Computed values

Within r2SCAN, MgB12C2 (Imma) is found to have an atomic volume of 7.2 A^3/atom. Within r2SCAN+rVV10, Zr15Cs4C12O6 (#147) is found to have an atomic volume of 23.8 A^3/atom. ZnCdHg2Se4 (#121) was studied in HSE06, where its atomic volume equals 27.6 A^3/atom. WLaKO5 (#19) was studied in r2SCAN, where its atomic volume equals 17.3 A^3/atom. CoPt2Al6 (Immm) was studied in r2SCAN, where its atomic volume equals 16.3 A^3/atom. As measured, PtS (P42/mmc) has a volume of 18.36 Å³/atom (diffraction). PtS (#131) was studied in r2SCAN+rVV10, where its atomic volume equals 18.4 A^3/atom. Ti24Ge5N21 (R3m) was studied in r2SCAN, where its atomic volume equals 10.7 A^3/atom. Experimentally, WO3 (P21/c) has a volume of 13.22 Å³/atom (diffraction). Within r2SCAN, WO3 (P-421m) is found to have an atomic volume of 14.1 A^3/atom. Within r2SCAN, IrSiP (#31) is found to have an atomic volume of 15.2 A^3/atom. Within r2SCAN, Re5In3Rb2O20 (#82) is found to have an atomic volume of 18.1 A^3/atom. Within HSE06, SrMg2N2 (Pnma) is found to have an atomic volume of 13.9 A^3/atom. Measurements on Hg (R-3m) find a volume of 23.35 Å³/atom (diffraction). Within r2SCAN+rVV10, rhombohedral Hg (non-spin-polarized) is found to have an atomic volume of 24.9 A^3/atom.